DFT results

compound; symmetry; case; functional; remark; result; experiment
ZnCoSc; Imma; -; PET-OMat-S (machine-learned potential); -; bulk modulus B 113 GPa; -
CuRh2Y2; Immm; -; PBEsol; -; min. optical phonon freq. at Γ (imag. as negative) 100.5 1/cm; -
Rh2LaSi2N; I4/mmm; -; MACE-MPA-0 (machine-learned potential); without LO-TO splitting; maximum zone-center phonon frequency (no LO-TO splitting) 719 1/cm; -
TiZr2GeO8; C222; -; evGW0@r²SCAN; -; theoretical bandgap energy 5.37 eV; -
CaGeO3 perovskite; Pnma; ε_biax = -1.5% in the (100) plane; HSE06; -; theoretical direct band gap 4.294 eV; -
HfMoCN; P31m; -; r²SCAN; -; cell volume per atom 11.9 Å^3/atom; -
CaYAgIn; F-43m; -; r²SCAN; -; theoretical bandgap energy 0.00 eV; -
YAgSn2S4; P2/m; -; DD-r²SCANH; -; theoretical direct band gap 1.431 eV; -
pyrite-type GeN2; Pa-3; +1.5% biaxial strain in the (001) plane; r²SCAN-L; -; cell volume per atom 8.9 Å^3/atom; -
Ga2NAs; P-4m2; -; r²SCAN; -; cell volume per atom 16.3 Å^3/atom; -
AlGaMgS2Te2; P1; -; PBEsol; doubtful: two programs disagree under PBEsol; electron effective mass m* 0.25 mₑ; -
ordered GaSbTe0.5S1.5Se; P1; keeping the Ga2Al2TeS3Se2 lattice; GW (G0W0@r²SCAN); -; theoretical bandgap energy 0.77 eV; -
ordered TiCuSiAs0.5P0.5; P4mm; -; HSE06; without LO-TO splitting; maximum zone-center phonon frequency (no LO-TO splitting) 383 1/cm; -
Ti6HfSiC4; P-6m2; -; PET-MAD-S 1.6 (machine-learned potential); -; formation energy per atom -0.86 eV atom⁻¹; -
SiO2; Ibam; under uniaxial strain of -3.6% in the [100] direction, other dimensions fixed; HSE06; -; theoretical bandgap energy 7.71 eV; unstrained SiO2 (amorphous, fused silica): band gap = 9.0 eV (298 K)
CsH; P63/mmc; -; r²SCAN; without LO-TO splitting; maximum zone-center phonon frequency (no LO-TO splitting) 738 1/cm; -
In9Mo2Nb; Fmmm; -; PBEsol; -; "density of states within about 0.4 eV of the Fermi energy 0.447 states/eV per atom; spin polarization ratio near the Fermi energy 17.21 %; G_VRH 48.16 GPa; Hill Young's modulus EH 125.7 GPa; Γ-point frequency of the computational cell's topmost phonon branch 191.9 1/cm; highest spin moment of any atom 0.753 Bohr magnetons"; -
AlTlCu2OSe3; P1; -; HSE06; -; formation energy per atom -0.67 eV atom⁻¹; -
Al2SSe2; Imm2; -; r²SCAN+D3(BJ); -; "a 3.806 Å; lattice constant b 11.33 Å; unit-cell edge length c 5.489 Å; calculated density 3.424 g/cc; average nearest-neighbor distance ⟨dNN⟩ 2.274 Å; shortest Al nearest-neighbor distance 2.179 Å"; -
Cu4Ag2Pt; I4/mmm; -; EAM (force field); doubtful: it relaxed to a cell whose proportions differ from the given one's by over 8%; bulk modulus B 107 GPa; -
WVS2Se2; P3m1; -; r²SCAN; -; net magnetization 0.16 μ_B/atom; -
CdPtSn2O6; Cmmm; at 3 GPa; r²SCAN; -; density of states within about 0.2 eV of the Fermi energy 0.058 states/eV per atom; -
PtS2; C2/m; -; HSE06+D3(BJ); -; theoretical bandgap energy 1.15 eV; PtS2 (P-3m1): band gap = 0.7 eV (powder, quoted from Hulliger)
ordered Mg0.2Cd0.8S0.4Se0.6; R3m; under uniaxial strain of -4.5% in the [0001] direction; r²SCAN+rVV10; -; cell volume per atom 26.1 Å^3/atom; -
BaGaSi; Pmmm; -; rVV10; doubtful: it includes the strain energy of another functional's geometry; formation energy per atom -0.46 eV atom⁻¹; -
scheelite WSrO4; -; -; r²SCAN; -; "average nearest-neighbor distance ⟨dNN⟩ 1.927 Å; a 5.446 Å; unit-cell edge length c 11.94 Å; mean bond length at the Sr site for 8-fold coordination 2.599 Å"; a = 5.4, c = 11.9 Å (tetragonal)
A15 SnMo3; Pm-3n; -; LDA; -; cell volume per atom 15.9 Å^3/atom; -
ZrIn2; Fddd; -; PBEsol; -; "density of states within about 0.2 eV of the Fermi energy 1.069 states/eV per atom; directionally averaged bare plasma frequency 3.740 eV; orientation-averaged ρλ product 13.35 10⁻¹⁶ Ω m²"; -
ordered AlP0.375As0.5Sb0.125; Pm; -; PBEsol; -; cell volume per atom 22.6 Å^3/atom; -
NbAlBa2O6; Fm-3m; -; vdW-DF3-opt1; -; "G_VRH 105.7 GPa; Hill Young's modulus EH 263.3 GPa; C11 273.9 GPa; C12 121.6 GPa; C44 131.7 GPa; Γ-point frequency of the computational cell's topmost phonon branch 754.6 1/cm"; -
YTiCu; P4/nmm; -; PBEsol; without LO-TO splitting; maximum zone-center phonon frequency (no LO-TO splitting) 256 1/cm; -
SnTiS4; P3m1; ε_biax = -2% in the (0001) plane; PET-OMat-S+D3(BJ) (machine-learned potential); -; min. optical phonon freq. at Γ (imag. as negative) 19.08 1/cm; -